First-principles data

Ga6 K1 Na3 [No. 107], -1.5% biaxial strain in the (001) plane by PET-MAD-S 1.6 (machine-learned potential) -> energy relative to the unstrained cell 3.099 meV/atom, mean in-plane stress, positive in tension -1.401 GPa
Al1 Ga1 N2 [No. 123], +1.6% biaxial strain in the (001) plane, other dimensions held by PBEsol (remark: without LO-TO splitting) -> highest zone-center phonon frequency 629 cm⁻¹
4H-Ge by PBEsol -> volume 23.0 Å³ per atom [observed: Ge (Fd-3m): volume 22.64 Å³/atom (298 K, diffraction)]
ZrNiAl-type HfRuP by PBEsol -> volume 14.6 Å³ per atom
Al3 In3 N5 P1 [No. 156], +2.4% biaxial strain in the (0001) plane by PBEsol (remark: doubtful) -> energy relative to the unstrained cell 5.531 meV/atom
Bi1 S4 Sb1 Tl2 [No. 12], +4.5% shear strain between [100] and [010] by PBEsol -> mean distance to the nearest neighbour 2.824 Å, shortest distance from S to its first shell of neighbours 2.745 Å, longest distance from S to its first shell of neighbours 3.225 Å
Bi2 O6 W1 [No. 64] by PBEsol -> volume 13.4 Å³ per atom [observed: Bi2 O6 W1 (Pca21): volume 13.53 Å³/atom (296 K, diffraction)]
Ga1 In1 O6 Y2 [No. 187], at 6 GPa by revPBE -> calculated smallest direct gap 2.673 eV